Experimentally, Cs3As (P63cm) has a volume of 46.77 Å³/atom (293 K, diffraction). optB86b-vdW gives Cs$_3$As in P6$_3$cm a volume of 45.5 Å³/atom.
In the lab, YCl3 (C2/m) shows a volume of 31.05 Å³/atom (diffraction). HSEsol predicts that YCl3 in C2/m has a volume of 32.8 Å³/atom.
Experiment gives GaNb4S8 (F-43m) a volume of 19.15 Å³/atom (50 K, diffraction). vdW-DF-cx predicts that lacunar spinel GaNb$_4$S$_8$ has a volume of 18.9 Å³/atom.
rev-vdW-DF2 predicts that D022 NbAl$_3$ in I4/mmm has a volume of 15.9 Å³/atom.
Experiment gives Ni3Sn4 (C2/m) a volume of 17.86 Å³/atom (diffraction). PBE+D3 predicts that Ni$_3$Sn$_4$ in C2/m has a volume of 17.7 Å³/atom.
r2SCANh predicts that EuCd$_2$P$_2$ in P$\bar{3}$m1 has a volume of 23.3 Å³/atom.
When Mo (Im-3m) is measured, the volume is 15.59 Å³/atom (diffraction). BLYP gives Mo in Im-3m a volume of 16.4 Å³/atom.
Experiment gives WO3 (P21/c) a volume of 13.22 Å³/atom (diffraction). MS2 predicts that gamma-WO$_3$ has a volume of 13.6 Å³/atom.
As measured, SnTe (Fm-3m) has a volume of 31.45 Å³/atom (diffraction). rVV10 gives cubic SnTe a volume of 33.9 Å³/atom.
Experimentally, Fe2TiO4 (Fd-3m) has a volume of 11.14 Å³/atom (diffraction). PET-OMATPES (a learned potential that was trained on r2SCAN), at its own relaxed structure and not DFT's predicts that Fe2TiO4 in Imma (remark: in space group Pnma) has a volume of 10.9 Å³/atom.
r2SCAN+D4 gives Na$_3$Li(SO$_4$)$_2$·6H$_2$O in R3c a volume of 9.4 Å³/atom.
In experiments on InCl (P213), the volume is 29.56 Å³/atom (diffraction). vdW-DF3-opt2 gives α-InCl in P2$_1$3 a volume of 28.7 Å³/atom.
Measurements on CdSe (P63mc) find a volume of 28.05 Å³/atom (diffraction). GGA-PBE gives zinc-blende CdSe in F$\bar{4}$3m a volume of 29.7 Å³/atom.
In experiments on VIr (Cmmm), the volume is 13.67 Å³/atom (diffraction). r2SCAN-L gives α-VIr a volume of 13.8 Å³/atom.
When TlGaTe2 (I4/mcm) is measured, the volume is 30.48 Å³/atom (diffraction). LDA predicts that TlGaTe$_2$ in I4/mcm has a volume of 28.4 Å³/atom.
When Na2In2GeS6 (Cc) is measured, the volume is 25.07 Å³/atom (293 K, diffraction). PBE0 predicts that Na$_2$In$_2$GeS$_6$ in Cc has a volume of 26.1 Å³/atom.
Measurements on Rb2In2(Te4O10)(TeO3)2 (P-1) find a volume of 17.27 Å³/atom (298 K, diffraction). BEEF-vdW predicts that Rb2In2(Te4O10)(TeO3)2 in P-1 has a volume of 18.6 Å³/atom.
As measured, BaNd2CuO5 (P4/mbm) has a volume of 14.49 Å³/atom (diffraction). r2SCAN+D3 predicts that brown phase BaNd$_2$CuO$_5$ has a volume of 14.5 Å³/atom.
When Na2SiO3 (Cmc21) is measured, the volume is 12.58 Å³/atom (diffraction). HSE gives Na2SiO3 in Cmc21 a volume of 12.9 Å³/atom.
Experimentally, CrS (P63/mmc) has a volume of 14.81 Å³/atom (diffraction). rev-vdW-DF2 gives CrS in C2/c a volume of 13.9 Å³/atom.
In the lab, LiSrBO3 (P21/c) shows a volume of 11.64 Å³/atom (diffraction). r2SCANh predicts that LiSrBO$_3$ in P2$_1$/c has a volume of 11.6 Å³/atom.
In the lab, CaMgSi2O6 (C2/c) shows a volume of 10.98 Å³/atom (diffraction). r2SCAN+D4 predicts that diopside (CaMgSi$_2$O$_6$) in C2/c has a volume of 10.9 Å³/atom.
When Na2B4O7 (P-1) is measured, the volume is 11.34 Å³/atom (298 K, diffraction). PET-OMat (a learned potential that was trained on PBE), at its own relaxed structure and not DFT's gives α-Na2B4O7 in P-1 a volume of 11.8 Å³/atom.
As measured, HfPtSn (F-43m) has a volume of 20.94 Å³/atom (diffraction). B3LYP gives half-Heusler HfPtSn a volume of 22.0 Å³/atom.